DFT results

B1 chromium(III) nitride
functional: DFT-LDA
remark: not the ground state; doubtful
longitudinal wave velocity of the polycrystalline aggregate: 8.416 km s⁻¹
S-wave velocity of the polycrystalline material: 4.140 km s⁻¹
Debye characteristic temperature from elastic data: 690.9 K

Zn4SeO7 in F-43m, on the lattice of Zn4TeO7
functional: DFT-LDA
longitudinal wave velocity of the polycrystalline aggregate: 5.752 km s⁻¹
S-wave velocity of the polycrystalline material: 2.805 km s⁻¹
Debye characteristic temperature from elastic data: 401.3 K

KP2 in Fd-3m
functional: SevenNet-0 (machine-learned potential)
longitudinal wave velocity of the polycrystalline aggregate: 6.531 km s⁻¹
S-wave velocity of the polycrystalline material: 3.021 km s⁻¹
Debye characteristic temperature from elastic data: 378.8 K

FePtNi2 in Pmma
functional: DFT (PBEsol)
longitudinal wave velocity of the polycrystalline aggregate: 5.353 km s⁻¹
S-wave velocity of the polycrystalline material: 2.817 km s⁻¹
Debye characteristic temperature from elastic data: 409.9 K

MnFePt6 in Fm-3m
functional: SevenNet-l3i5 (machine-learned potential)
longitudinal wave velocity of the polycrystalline aggregate: 4.546 km s⁻¹
S-wave velocity of the polycrystalline material: 2.271 km s⁻¹
Debye characteristic temperature from elastic data: 307.1 K

L12 Pt3Fe
functional: MACE-MPA-0 (machine-learned potential)
remark: not the ground state
longitudinal wave velocity of the polycrystalline aggregate: 4.624 km s⁻¹
S-wave velocity of the polycrystalline material: 2.365 km s⁻¹
Debye characteristic temperature from elastic data: 320.2 K

cubic SrNbO3
functional: DFT (PBEsol)
longitudinal wave velocity of the polycrystalline aggregate: 7.264 km s⁻¹
S-wave velocity of the polycrystalline material: 3.906 km s⁻¹
Debye characteristic temperature from elastic data: 552.5 K

Ba2TiSnO6 in Fm-3m
functional: rigid-ion Morse (force field)
longitudinal wave velocity of the polycrystalline aggregate: 6.443 km s⁻¹
S-wave velocity of the polycrystalline material: 3.643 km s⁻¹
Debye characteristic temperature from elastic data: 507.9 K

rock-salt lead monotelluride in Fm-3m
functional: rSCAN
longitudinal wave velocity of the polycrystalline aggregate: 3.108 km s⁻¹
S-wave velocity of the polycrystalline material: 1.819 km s⁻¹
Debye characteristic temperature from elastic data: 183.8 K
measured: longitudinal speed of sound = 2900 m/s (NaCl type), transverse speed of sound = 1610 m/s, or 1.61 km/s (300 K, ultrasonic pulse-echo), Debye temperature = 176.7 K (rock salt, 0 K, from elastic constants, ultrasonic wave velocity)

MnNi2O4 in Fd-3m
functional: SevenNet-l3i5 (machine-learned potential)
remark: not the ground state
longitudinal wave velocity of the polycrystalline aggregate: 6.211 km s⁻¹
S-wave velocity of the polycrystalline material: 2.839 km s⁻¹
Debye characteristic temperature from elastic data: 436.2 K

CuAl3 in P4/mmm
functional: r2SCAN meta-GGA
longitudinal wave velocity of the polycrystalline aggregate: 6.747 km s⁻¹
S-wave velocity of the polycrystalline material: 3.846 km s⁻¹
Debye characteristic temperature from elastic data: 520.6 K

beta-cobalt metal
functional: SevenNet-l3i5 (machine-learned potential)
longitudinal wave velocity of the polycrystalline aggregate: 4.528 km s⁻¹
S-wave velocity of the polycrystalline material: 2.654 km s⁻¹
Debye characteristic temperature from elastic data: 394.6 K
measured: Debye temperature = 410 K (cubic); Co (P63/mmc): transverse speed of sound = 3.1 km/s (293 K); Co (hcp, P63/mmc): longitudinal speed of sound = 5798 m/s (polycrystal)

β-tin elemental silicon
functional: DFT (PBE)
longitudinal wave velocity of the polycrystalline aggregate: 7.693 km s⁻¹
S-wave velocity of the polycrystalline material: 4.220 km s⁻¹
Debye characteristic temperature from elastic data: 562.7 K
measured: Si (Fd-3m): longitudinal speed of sound = 9.04 km/s, transverse speed of sound = 5.33 km/s, Debye temperature = 645 K (single crystal, 280 K)

nickel monoselenide (NiSe) in F-43m
functional: PET-OMat-S (machine-learned potential)
longitudinal wave velocity of the polycrystalline aggregate: 3.944 km s⁻¹
S-wave velocity of the polycrystalline material: 1.016 km s⁻¹
Debye characteristic temperature from elastic data: 129.8 K

rock-salt InN in Fm-3m
functional: GFN1-xTB (tight binding)
longitudinal wave velocity of the polycrystalline aggregate: 5.438 km s⁻¹
S-wave velocity of the polycrystalline material: 3.110 km s⁻¹
Debye characteristic temperature from elastic data: 423.2 K
measured: InN (wurtzite, P63mc): Debye temperature = 660 K (calorimetric, calorimetry)

CsBiO3 in Pm-3m, cell parameters taken from RbBiO3
functional: DFT-LDA
longitudinal wave velocity of the polycrystalline aggregate: 5.151 km s⁻¹
S-wave velocity of the polycrystalline material: 3.035 km s⁻¹
Debye characteristic temperature from elastic data: 403.3 K

rock-salt cadmium(II) telluride in Fm-3m
functional: DFT-LDA
longitudinal wave velocity of the polycrystalline aggregate: 3.694 km s⁻¹
S-wave velocity of the polycrystalline material: 1.921 km s⁻¹
Debye characteristic temperature from elastic data: 215.2 K
measured: CdTe (F-43m): Debye temperature = 160 K (calorimetric, limit T to 0 K); CdTe (zincblende, F-43m): longitudinal speed of sound = 3.4 km/s (300 K), transverse speed of sound = 1.7 km/s (300 K)

NaCl-type lutetium monosulfide
functional: SevenNet-l3i5 (machine-learned potential)
longitudinal wave velocity of the polycrystalline aggregate: 3.960 km s⁻¹
S-wave velocity of the polycrystalline material: 1.837 km s⁻¹
Debye characteristic temperature from elastic data: 228.8 K

CaCdCo4O8 in F-43m
functional: CHGNet 0.3.0 (machine-learned potential)
longitudinal wave velocity of the polycrystalline aggregate: 4.566 km s⁻¹
S-wave velocity of the polycrystalline material: 1.965 km s⁻¹
Debye characteristic temperature from elastic data: 296.9 K

rock-salt stannous telluride
functional: DFT-LDA
longitudinal wave velocity of the polycrystalline aggregate: 3.774 km s⁻¹
S-wave velocity of the polycrystalline material: 2.197 km s⁻¹
Debye characteristic temperature from elastic data: 231.8 K
measured: longitudinal speed of sound = 3250 m/s (ultrasonic pulse echo), transverse speed of sound = 1750 m/s, or 1.75 km/s (ultrasonic pulse echo), Debye temperature = 140 K (cubic)

Ba2PbTiO6 in Fm-3m
functional: MACE-MPA-0 (machine-learned potential)
longitudinal wave velocity of the polycrystalline aggregate: 5.663 km s⁻¹
S-wave velocity of the polycrystalline material: 3.197 km s⁻¹
Debye characteristic temperature from elastic data: 432.9 K

B2 MnZn in Pm-3m
functional: SevenNet-0 (machine-learned potential)
remark: not the ground state
longitudinal wave velocity of the polycrystalline aggregate: 3.724 km s⁻¹
S-wave velocity of the polycrystalline material: 1.698 km s⁻¹
Debye characteristic temperature from elastic data: 238.5 K

Mn3GaN in Pm-3m
functional: PET-OMat-S (machine-learned potential)
longitudinal wave velocity of the polycrystalline aggregate: 5.688 km s⁻¹
S-wave velocity of the polycrystalline material: 3.055 km s⁻¹
Debye characteristic temperature from elastic data: 459.7 K

IrIn6Si2O8 in Fm-3m
functional: SevenNet-0 (machine-learned potential)
longitudinal wave velocity of the polycrystalline aggregate: 4.185 km s⁻¹
S-wave velocity of the polycrystalline material: 1.817 km s⁻¹
Debye characteristic temperature from elastic data: 244.2 K